DFT results

1. BaSnO3 (barium tin oxide) (Pm-3m, cubic), at the lattice parameters of BaPbO3: DFT (LDA) vL (polycrystal) 5.386 km s⁻¹, polycrystalline transverse sound velocity 3.382 km s⁻¹, Debye temperature from elastic constants 445.9 K; vs experimental value: unstrained BaSnO3 (Pm-3m): longitudinal speed of sound 6373 m/s (ceramic, 95% dense, ultrasonic pulse-echo), transverse speed of sound 3.814 km/s (polycrystal, 95% dense, ultrasonic pulse-echo), Debye temperature 522 K (polycrystal, 95% dense, from elastic constants, ultrasonic pulse-echo sound speeds)
2. TlZr3 (Pm-3n, cubic): SevenNet-0 (machine-learned potential) vL (polycrystal) 3.584 km s⁻¹, polycrystalline transverse sound velocity 1.278 km s⁻¹, Debye temperature from elastic constants 152.0 K